Computed values

[r2SCAN+rVV10] Mo2Se3S4 (C2): volume = 23 Å³/atom
[r2SCAN] pyrochlore Y2Hf2O7 (Fd-3m): volume = 13 Å³/atom
[r2SCAN+rVV10] La5As4Se (Immm): volume = 29 Å³/atom
[r2SCAN] rock salt RbF (Fm-3m): volume = 22 Å³/atom; vs observed: volume = 22.43 Å³/atom (diffraction)